DFT results

A-site-ordered perovskite BaLaCo2O6 was studied in HSE06, where its largest spin moment on one atom equals 2.880 μB.

EuSn3 (Pm-3m) was studied in r2SCAN (remark: not the ground state), where its volume equals 26.9 Å³ per atom.

Si4GeC2Sn (No. 6) ((100) in-plane biaxial strain of +4.5%) was studied in PBEsol, where its volume equals 17.1 Å³ per atom.

Within PBE, Ba2ZrRuO6 (Fm-3m) (-2% biaxial strain in the (001) plane) (remark: doubtful) is found to have an energy relative to the unstrained cell of 13.17 meV/atom.

MgCdZn2O4 (magnesium cadmium zinc oxide) (No. 160) ((0001) in-plane biaxial strain of +0.75%) was studied in SevenNet-0 (machine-learned potential), where its volume equals 13.6 Å³ per atom.

Within PBEsol, the Ir-Rh-Pd compound IrRhPd2 (No. 12) (-3% strain applied along the [001] axis) is found to have a lattice constant a of 9.042 Å, a lattice constant b of 2.753 Å, a lattice constant c of 4.558 Å, a density of 15.12 g/cm³, a mean distance to the nearest neighbour of 2.660 Å and a shortest distance from Pd to its first shell of neighbours of 2.658 Å.

An isolated sheet of MoO3 (molybdenum oxide) (in-plane strain: +1.5%, biaxial) was studied in PBE, where its theoretical smallest direct gap equals 2.791 eV.

CuPt-ordered In2AsSb (No. 160) was studied in PBEsol, where its lattice constant a equals 4.460 Å, its lattice constant c equals 21.88 Å, its density equals 5.633 g/cm³ and its mean distance to the nearest neighbour equals 2.686 Å.

rock-salt SrSe was studied in PBE+D3, where its volume equals 30.9 Å³ per atom. Experimentally, it has a volume of 30.23 Å³/atom (diffraction).

Within PBEsol, Zn2Si (Fd-3m) is found to have a density of 5.775 g/cm³, a mean distance to the nearest neighbour of 2.673 Å, a lattice constant a of 7.149 Å and a mean distance from the Si site to its 16 nearest neighbours of 2.997 Å.

Within r2SCAN, Sc7AlN8 (scandium aluminum nitride) (No. 12) (remark: doubtful: it includes the strain energy of another functional's geometry) is found to have an energy of formation of -2.05 eV per atom.

WMoN2 (Pmm2) was studied in PBEsol, where its density of states within about 0.2 eV of the Fermi level equals 0.508 states/eV per atom and its mean Fermi velocity equals 5.595 10⁵ m/s.